Computed values

| Compound | Symmetry | Case | Functional | Remark | Result | measured |
|---|---|---|---|---|---|---|
| orthorhombic Si3GeSn2 | Imm2 | (1 0 0) surface plane, 6.2-Å-thick slab passivated with hydrogen | DFT (PBEsol) | - | electron affinity 3.6 eV | - |
| zinc-blende InP | F-43m | (110) surface, 6.2 Å film | WC | - | theoretical smallest direct gap 1.058 eV | bulk InP (sphalerite, F-43m): band gap = 1.35 eV (at Γ) |
| trigonal ordered GaTe0.5Se0.5 | P-3m1 | nanosheet, 1 layer thick | PBE0@PBE | - | theoretical band gap 2.6 eV | GaTe0.5Se0.5 (alloy, monoclinic, C2/m): band gap = 1.8 eV (nanostructure, photoluminescence) |
| orthorhombic Mg2SnO4 (magnesium orthostannate) | Pbam | - | DFT (PBEsol) | - | volume 11 Å³ per atom | - |
| monoclinic Zn3S2Se | Cm | - | DFT (PBE) | - | theoretical band gap 1.7 eV | - |
| cubic Mo2WTa | Fm-3m | (1 1 0) surface plane, d_slab = 4.5 Å | r²SCAN+rVV10 | doubtful | density of states within about 0.2 eV of the Fermi level 0.821 states/eV per atom | - |
| Sc2BC2 | - | (110)-cut slab, ≈9 Å thick, Sc → Ga substitution at the outermost Sc sites | vdW-DF-C09 | - | work function 5.0 eV | - |
| tetragonal V3B2 | P4/mbm | (1 0 0) surface plane, d_slab = 8.5 Å | DFT (LDA) | - | work function 4.5 eV | - |
| Cd2ZnTe3 | P3m1 | (11-20) surface, 6.9 Å film | DFT (LDA) | - | theoretical smallest direct gap 1.469 eV | - |
| α-quartz silicon(IV) oxide | - | (0001) surface plane, d_slab = 7.3 Å | TPSS | - | electron affinity 4.5 eV | SiO2 (amorphous): electron affinity = 0.9 eV (298 K) |
| rhombohedral ordered Ga0.8Al0.2Sb | R3m | (11-20) surface plane, d_slab = 4.4 Å | PET-OMat-S+D3(BJ) (machine-learned potential) | - | surface energy 0.6 J/m² | - |
| Hf2CSn MAX phase | - | - | LDA (VWN) | - | density of states within about 0.4 eV of the Fermi level 0.348 states/eV per atom | - |
| tetragonal InTe (indium(II) telluride) | I4/mcm | - | DFT (PBEsol) | - | energy of formation -0.3 eV per atom | formation enthalpy = -17.2 kcal/mol (298 K) |
| rhombohedral elemental bismuth | - | (10-11) surface plane, d_slab = 11.3 Å | DFT (PBEsol) | - | surface energy 0.3 J/m² | Bi (phase not stated): mean surface energy = 0.55 J/m² (523 K, approximate value) |
| rhombohedral ordered Al0.6Ga0.4As0.6Sb0.4 | R3m | - | PBEsol0 | doubtful: it includes the strain energy of another functional's geometry | energy of mixing from Ga5As3Sb2 and Al5As3Sb2 in the R3m structure 1.460 meV/atom | - |
| Cr2CoNiSb2 | R3m | neutral Co vacancy, 24-atom cell, from the pure elements | PET-OMat-S (machine-learned potential) | - | defect formation energy 0.8 eV | - |